Computed values

cobalt tungsten arsenide CoWAs2 [#194]
functional: RPA@r2SCAN
formation energy per atom: -0.10 eV atom⁻¹

ordered Sc0.25Al0.75N [#215]
functional: LDA
ν (Hill average): 0.314
longitudinal sound velocity v_l (polycrystalline): 9.445 km/s
polycrystalline shear wave velocity: 4.918 km/s
Debye temperature from elastic wave velocities: 733.9 K

As2In5N3 [#160]
functional: r2SCAN
DOS within ~0.2 eV of E_F: 0.136 states/eV per atom

CGe2Si [#166], at 1.5 GPa
functional: r2SCAN+rVV10
length of lattice vector a: 3.707 Å
unit-cell parameter c: 35.40 Å
ρ_calc: 4.384 g cm⁻³
mean nearest-neighbor separation: 2.129 Å
shortest Ge nearest-neighbour distance: 1.933 Å
maximum first-shell Ge–neighbour separation r_max: 2.360 Å

chalcopyrite MgSiAs2 [I-42d], -1.5% biaxial strain in the (100) plane
functional: SCAN
strong-absorption onset (α = 10 μm⁻¹): 2.649 eV
589 nm reflectivity: 30.89 %
index of refraction at 589 nm: 3.502
k (589 nm): 0.006
index of refraction at 193 nm: 1.605
k (193 nm): 2.465

barium platinum phosphide BaPt2P [#141], biaxially strained by +1.5% in the (110) plane
functional: r2SCAN
length of lattice vector a: 5.232 Å
unit-cell parameter c: 15.42 Å
ρ_calc: 8.794 g cm⁻³
mean nearest-neighbor separation: 2.614 Å
shortest Ba nearest-neighbour distance: 3.466 Å
maximum first-shell Ba–neighbour separation r_max: 3.768 Å

C8Si4TaTi3 [#160], at 2 GPa
functional: r2SCAN
length of lattice vector a: 3.178 Å
unit-cell parameter c: 64.43 Å
ρ_calc: 4.712 g cm⁻³
mean nearest-neighbor separation: 1.931 Å
shortest Si nearest-neighbour distance: 1.888 Å
maximum first-shell Si–neighbour separation r_max: 1.933 Å

yttrium indium gallium nitride Y2InGa2N5 [#107], using the Sc2InGa2N5 cell parameters
functional: HSE06
calculated direct band gap: 1.400 eV
median optical excitation energy: 7.096 eV

iron (Fe) [#225]
functional: MACE-MPA-0 (machine-learned potential)
atomic volume: 10.3 A^3/atom
measured: volume = 11.58 Å³/atom (diffraction)

xenon (Xe) [#194]
functional: rVV10
bulk elastic modulus: 6 GPa
measured: bulk modulus = 4.3 GPa (hcp, high-pressure phase)

InGa6N7 [R3m], -1.5% uniaxial strain along [1-100], other dimensions held
functional: PBEsol
calculated E_gap: 0.67 eV

Ca-Nb-Ni-Pd compound Ca2Nb2Ni11Pd [#139]
functional: PBEsol
formation energy per atom: -0.12 eV atom⁻¹

magnesium cadmium zinc selenide MgCdZn4Se6 [#8]
functional: PBEsol
calculated direct band gap: 1.296 eV

SrCdYTaO6 [F-43m]
functional: PBEsol
remark: doubtful
harmonic average of the effective mass of holes over crystal directions: 0.598 m_0

MnFe2Pt2Ni [P4/mmm]
functional: revTPSS
remark: not the ground state; doubtful: it includes the strain energy of another functional's geometry
formation energy per atom: -0.15 eV atom⁻¹

K5H4F [R-3m]
functional: WC
calculated E_gap: 3.35 eV

CoPdTi2 [Pm]
functional: PBEsol
calculated E_gap: 0.00 eV

calcium nickel oxide CaNiO2 [#123]
functional: rMS-RPBEl
DOS within ~0.2 eV of E_F: 0.479 states/eV per atom
mean Fermi speed: 1.996 10⁵ m/s
spin polarization ratio near the Fermi energy: -53.16 %
largest atomic spin magnetic moment: 0.183 μB

UGa3 [P4/mmm]
functional: HSE06
remark: not the ground state
DOS within ~0.4 eV of E_F: 0.362 states/eV per atom
largest atomic spin magnetic moment: 2.368 μB
measured: UGa3 (Cu3Au type, Pm-3m): ordered moment = 0.95 μB (for U, 27 K, neutron diffraction)

nitrogen (N) [#71]
functional: HSE06+D3
remark: doubtful: two programs disagree under rev-vdW-DF2
length of lattice vector a: 3.643 Å
unit-cell parameter c: 5.006 Å

YNi3B2 [P6/mmm]
functional: HSE06
atomic volume: 11.0 A^3/atom

Fe-Pd compound Fe2Pd5 [#71], using the Fe2Co5 cell parameters
functional: PBEsol
DOS within ~0.2 eV of E_F: 0.849 states/eV per atom
spin polarization ratio near the Fermi energy: 16.22 %
largest atomic spin magnetic moment: 2.566 μB

ordered Cr4In0.5Ga0.5 [#83], +1.5% [110]/[001] shear strain
functional: PBEsol
magnetization M: 0.00 Bohr magnetons per atom

strontium calcium manganese arsenide SrCaMn8As4 [#10]
functional: PBEsol
remark: doubtful
calculated E_gap: 0.00 eV